Computed values

## Al4GaPSb4 [R3m, no. 160], (0001) plane strained biaxially by +1%
r2SCAN+SOC results
calculated minimum vertical band gap: 0.289 eV

## Ba2GaNbO6 (barium gallium niobium oxide) [Fm-3m, no. 225], (111) plane strained biaxially by -1.5%
DFT-r2SCAN results
calculated minimum vertical band gap: 3.789 eV

## MgCs2C2O6 [R-3m, no. 166]
DFT-HSE06 results
calculated minimum vertical band gap: 5.535 eV

## K2CaMgAs2 [P-4m2]
DFT-PBEsol results
calculated minimum vertical band gap: 1.294 eV

## CsScS2 [R-3m]
DFT-HSE06 results
calculated minimum vertical band gap: 3.464 eV

## B4PAs2Sb [R3m, no. 160], (11-20) plane strained biaxially by +0.5%
DFT-HSE06 results
calculated minimum vertical band gap: 2.435 eV
elastic strain energy: 0.787 meV atom⁻¹
mean in-plane stress (negative in compression): 1.771 GPa

## Ba2AgAuO4 [C2/m]
CAM-B3LYP results
calculated minimum vertical band gap: 5.896 eV

## Si4GeSn3 [P2, no. 3]
HSE12s results
remark: doubtful
calculated minimum vertical band gap: 0.242 eV

## Ge3Si7 [Imm2, no. 44], +1% strain along the [010] axis, no transverse cell relaxation
DFT-HSE06 results
calculated minimum vertical band gap: 0.956 eV
elastic strain energy: 1.197 meV atom⁻¹
tension-positive uniaxial stress: 1.821 GPa

## Li3H3I2ClBr3 [Cm], -0.5% biaxial strain in the (001) plane
DFT-HSE06 results
calculated minimum vertical band gap: 5.213 eV

## In4GaP5 (indium gallium phosphide) [I-4, no. 82]
DFT-HSE06 results
calculated minimum vertical band gap: 1.594 eV
experiment: Ga0.2In0.8P (alloy, F-43m): band gap 1.54 eV (single crystal, 300 K, direct, absorption)

## Sc2Se2Te [Immm, no. 71], (100) plane strained biaxially by +0.5%
HSE12 results
calculated minimum vertical band gap: 2.436 eV

## AgCaSeI [R-3m, no. 166], lattice parameters set to CaAgTeI values
DFT (LDA) results
calculated minimum vertical band gap: 1.265 eV

## GaLi2O2F [P-3m1, no. 164]
TASK results
calculated minimum vertical band gap: 6.661 eV

## magnesite (MgCO3) [R-3c], at 15 GPa
DFT-r2SCAN results
calculated minimum vertical band gap: 6.263 eV

## ZnS (zinc sulfide) [P63mc, no. 186], (0001) plane strained biaxially by +1%
DFT-HSE06 results
calculated minimum vertical band gap: 3.267 eV
experiment: unstrained ZnS (cubic, F-43m): band gap 3.8 eV (single crystal)

## KNa2Sb [Fm-3m], +1.6% biaxial strain in the (001) plane
GLLB-SC results
calculated minimum vertical band gap: 2.372 eV
experiment: KNa2Sb (cubic, Fm-3m): band gap 1.0 eV (p-type photocathode)

## Mg2CdZn2Se5 (magnesium cadmium zinc selenide) [R3m, no. 160], (0001) plane strained biaxially by +1%
DD-r2SCANH results
calculated minimum vertical band gap: 2.752 eV

## Al4P2AsSb [R3m, no. 160], (0001) plane strained biaxially by +1.5%
DFT-HSE06 results
calculated minimum vertical band gap: 1.353 eV

## NaBiHf2O6 (sodium bismuth hafnium oxide) [Imm2, no. 44], +2% strain along the [001] axis, no transverse cell relaxation
HISS+SOC results
calculated minimum vertical band gap: 4.921 eV
elastic strain energy: 3.188 meV atom⁻¹
tension-positive uniaxial stress: 3.876 GPa

## Sr4Br3Cl5 [Pm], +5.4% shear strain between [100] and [010]
DSH results
calculated minimum vertical band gap: 8.043 eV

## alpha-cristobalite SiO2 [P41212]
GW (G0W0@HSE06) results
calculated minimum vertical band gap: 9.168 eV
experiment: SiO2 (P42/mnm): optical gap 8.75 eV (single crystal, 290 K, optical absorption threshold)

## InTaO4 [Cmmm], +4.5% shear strain between [010] and [100]
r2SCAN+D3(BJ)-ATM results
calculated minimum vertical band gap: 3.099 eV

## Sc2YAl2N5 (scandium yttrium aluminum nitride) [R3m, no. 160]
EV93 results
calculated minimum vertical band gap: 1.296 eV

## Ag2SbAlTe4 [I-4, no. 82]
DFT (LDA) results
calculated minimum vertical band gap: 0.872 eV

## 2H-SiC [P63mc, no. 186], under uniaxial strain of +2.4% in the [1-100] direction
DFT-HSE06 results
calculated minimum vertical band gap: 4.903 eV
experiment: unstrained SiC (3C, F-43m): smallest direct gap 6.0 eV (298 K)

## ZnAlAsS [R3m], +3% biaxial strain in the (10-10) plane, other dimensions held
DFT-PBEsol results
calculated minimum vertical band gap: 0.851 eV

## Al2PSb [P3m1, no. 156], under uniaxial strain of +3% in the [11-20] direction
revPBE0 results
calculated minimum vertical band gap: 1.411 eV

## La2YLuO6 (lanthanum yttrium lutetium oxide) [P21/c, no. 14]
PBE0 results
remark: doubtful: the step to a band edge, which was taken from another method's bands, may not hold here
calculated minimum vertical band gap: 7.150 eV

## Sn3TiS3Se5 [P3m1, no. 156], under uniaxial strain of +0.8% in the [1-100] direction
optPBE-vdW results
remark: doubtful: the cells may differ in a second way, such as a distortion that only some of them made, so their differences needn't come from the stated change
calculated minimum vertical band gap: 0.469 eV

## KCa2InBr6 (potassium calcium indium bromide) [R3, no. 146]
DFT-r2SCAN results
calculated minimum vertical band gap: 3.831 eV

## SrSiF6 [Fm-3m]
DFT-HSE06 results
calculated minimum vertical band gap: 9.323 eV